rhombohedral Ga2SnI6 (gallium tin iodide) (#146), nanosheet, 1 layer thick
functional: rVV10
E_f: -0.74 eV/atom

monoclinic TaS5 (tantalum sulfide) (#11), nanosheet, 2-layer slab
functional: mBEEF
near-Fermi-level density of states (DOS, window half-width ≈ 0.2 eV): 0.255 states/eV per atom

trigonal intermetallic La10ZnAgPb6 (#162)
functional: HSE06
near-Fermi-level density of states (DOS, window half-width ≈ 0.4 eV): 0.794 states/eV per atom
GH: 24.35 GPa
Young's modulus E in the Hill approximation: 62.59 GPa
Γ-point frequency of the computational cell's topmost phonon branch: 122.8 cm-1
Hill-averaged Poisson ratio: 0.285
polycrystalline longitudinal elastic wave velocity vl: 3.191 km/s

triclinic HgTeCl (#2), nanosheet, 4-layer slab
functional: rVV10
IP: 5.54 eV

trigonal NaAg2TlSe2 (sodium silver thallium selenide) (#164), (11-20) face, slab thickness = 11.1 Å
functional: SevenNet-0 (machine-learned potential)
γ_surf: 0.22 J m⁻²

orthorhombic BaMgO2 (barium magnesium oxide) (#62), (010) face, slab thickness = 5.2 Å
functional: HSE06
remark: doubtful: it includes the strain energy of another functional's geometry
γ_surf: 1.21 J m⁻²

orthorhombic Nb8As3P5 (#35), neutral P vacancy defect (site 1 of 3), 32 atoms per supercell
functional: r2SCAN
near-Fermi-level density of states (DOS, window half-width ≈ 0.4 eV): 0.347 states/eV per atom

tetragonal Nb5Se4 (niobium selenide) (#87), As incorporated on the Nb sublattice (12-fold site), on 1 of 15 sublattice sites
functional: PBEsol
remark: doubtful: it relaxed to a cell whose proportions differ from the given one's by over 8%
substitutional energy: 0.93 eV

monoclinic HfZr3S6 (hafnium zirconium sulfide) (#12)
functional: PBEsol
near-Fermi-level density of states (DOS, window half-width ≈ 0.4 eV): 0.382 states/eV per atom

orthorhombic K2CdO2 (potassium cadmium oxide) (#60), Cs incorporated on the K sublattice, on 1 of 16 sublattice sites
functional: HSE06
substitutional energy: 0.35 eV

orthorhombic Pb2SSe (#69)
functional: BEEF-vdW
calculated direct gap Eg,dir: 0.512 eV
experiment: PbS0.5Se0.5 (alloy, Fm-3m): band gap = 0.33 eV (300 K)

cubic intermetallic Sc2RuIr(110) surface (#225), slab thickness = 9.0 Å
functional: TM
remark: doubtful: it includes the strain energy of another functional's geometry
γ_surf: 2.45 J m⁻²

tetragonal intermetallic HfZrAg2(110) surface (#99), slab thickness = 7.3 Å
functional: WC
near-Fermi-level density of states (DOS, window half-width ≈ 0.2 eV): 0.872 states/eV per atom

rhombohedral intermetallic Cu17In2 (#166), Li incorporated on the Cu sublattice (14-fold site), on 1 of 34 sublattice sites
functional: PBEsol
near-Fermi-level density of states (DOS, window half-width ≈ 0.4 eV): 0.346 states/eV per atom

cubic intermetallic TaCoNiAl (#216), Nb incorporated on the Ta sublattice, on 1 of 8 sublattice sites
functional: rMS-RPBEl
near-Fermi-level density of states (DOS, window half-width ≈ 0.4 eV): 0.652 states/eV per atom
spin polarisation near the Fermi level: -43.93 %
net magnetic moment of the simulation cell (spin only): 11.08 μ_B
largest on-site spin moment: 1.136 μ_B

tetragonal intermetallic TaPd6Zn (#123), neutral C in an interstitial position, 32 atoms per supercell
functional: r2SCAN
near-Fermi-level density of states (DOS, window half-width ≈ 0.4 eV): 0.315 states/eV per atom

Co7Cu (R-3m)
functional: PET-OMat-S (machine-learned potential)
GH: 89.36 GPa
Young's modulus E in the Hill approximation: 229.0 GPa
elastic stiffness c11: 328.6 GPa
elastic stiffness c12: 115.8 GPa
elastic stiffness c13: 84.60 GPa
elastic stiffness c33: 345.1 GPa

orthorhombic ZrNbSb (zirconium niobium antimonide) (#62), (100) face, slab thickness = 14.7 Å
functional: LDA
E_vac − EF: 3.35 eV

tetragonal intermetallic InAl5(110) surface (#123), slab thickness = 10.4 Å
functional: HSE03
near-Fermi-level density of states (DOS, window half-width ≈ 0.2 eV): 0.399 states/eV per atom

GaS (R-3m), Ti substituting for Ga, 12.5% Ti
functional: HSE06+D3(BJ)
remark: doubtful: the run may have ended in a false, metastable or unconverged electronic or spin state
calculated largest Eg near the Fermi energy: 0.826 eV
calculated energy separation between the highest filled and lowest empty states: 0.000 eV
experiment: GaS (3-layer polytype, R-3m): band gap = 2.55 eV (film, room-temperature photoluminescence)

monoclinic intermetallic Ca3Ni2Ga3(010) surface (#12), slab thickness = 8.2 Å
functional: PBEsol
near-Fermi-level density of states (DOS, window half-width ≈ 0.2 eV): 0.520 states/eV per atom

In2GaSe2S (P3m1), neutral In vacancy (next to 1 Ga and 3 S), 36-atom cell, from the pure elements
functional: r2SCAN+D3(BJ)
remark: doubtful: it includes the strain energy of another functional's geometry
E_f: 3.85 eV

rhombohedral TlIO3 (#160), neutral I on the Tl site, 45-atom cell, chemical potentials of the pure elements
functional: PBEsol
E_f: 3.17 eV

orthorhombic Ga4SnSb2Te (#42)
functional: r2SCAN
B0: 47 GPa

monoclinic InAlS3 (indium aluminum sulfide) (#12)
functional: HSE06+D3
calculated bandgap energy: 2.58 eV

MgTiGa2 (P4/mmm), neutral Ti vacancy, 32-atom cell, from the pure elements
functional: PBEsol
E_f: 1.28 eV

rhombohedral Pd3CuSe6 (palladium copper selenide) (#146), Fe incorporated on the Pd sublattice (site 1 of 3), on 1 of 12 sublattice sites
functional: r2SCAN
remark: doubtful
substitutional energy: 0.63 eV

Y2RhSi2, (100) film, about 13 Å thick (on the ordered crystal's own axes)
functional: r2SCAN
E_vac − EF: 3.41 eV

intermetallic PdNi4, thin film exposing the (110) face, approximately 8 Å thick, {210} in cubic notation, with cobalt replacing the outermost nickel
functional: HSE06
calculated bandgap energy: 0.00 eV

orthorhombic intermetallic Fe3Al2(010) surface (#43), slab thickness = 12.3 Å
functional: HISS
remark: doubtful: the cells may differ in a second way, such as a distortion that only some of them made, so their differences needn't come from the stated change
near-Fermi-level density of states (DOS, window half-width ≈ 0.2 eV): 0.216 states/eV per atom
spin polarisation near the Fermi level: -0.52 %
largest on-site spin moment: 2.952 μ_B

orthorhombic intermetallic Pt3AgCu2Al2 (#47), neutral Al on the Cu site, 32 atoms per supercell
functional: BEEF-vdW
near-Fermi-level density of states (DOS, window half-width ≈ 0.4 eV): 0.281 states/eV per atom

orthorhombic InGaS3 (indium gallium sulfide) (#36)
functional: r2SCAN+D3(BJ)
photon energy at which the absorption coefficient reaches 10 μm⁻¹: 3.237 eV
R(589 nm): 21.67 %
real part of the complex refractive index at 589 nm: 2.742
k at 589 nm: 0.000
real part of the complex refractive index at 193 nm: 2.662
k at 193 nm: 2.052